First-principles data

| Formula | Symmetry | expt. | Method | Mean atomic volume [Å^3/atom] |
|---|---|---|---|---|
| Hf3Fe2In | P4/mmm | - | DFT (PBEsol) | 17.1 |
| Sn3S4Se2 | C2/m | - | r2SCAN+D3(BJ) | 24.2 |
| Na2O | P-3m1 | Na2O (Fm-3m): volume = 14.25 Å³/atom (diffraction) | HSE06 hybrid DFT | 19.8 |
| Sn3Se4 | C2/m, No. 12 | - | DFT (PBEsol) | 27.3 |
| Hf2Ti2MoIr3 | F222 | - | r2SCAN meta-GGA | 16.2 |
| Pb4S3Se | P21/m | - | HSE06 hybrid DFT | 27.3 |
| ordered Mg4AuCu2Al0.5Ga0.5 | P2/m, No. 10 | - | DFT (PBEsol) | 16.5 |
| Ir3CoRh4Mn4Si4 | P-43m, No. 215 | - | r2SCAN meta-GGA | 13.0 |
| Zr2HfN3 | P21/m, No. 11 | - | HSE06 hybrid DFT | 11.8 |
| W3Nb5 | P4/mmm, No. 123 | - | DFT (PBEsol) | 16.7 |
| La2Ta4Si3GeC2 | I4mm | - | DFT (PBEsol) | 17.4 |
| Nb4Ir5Zn | P4/mmm | - | MACE-MPA-0 (machine-learned potential) | 15.8 |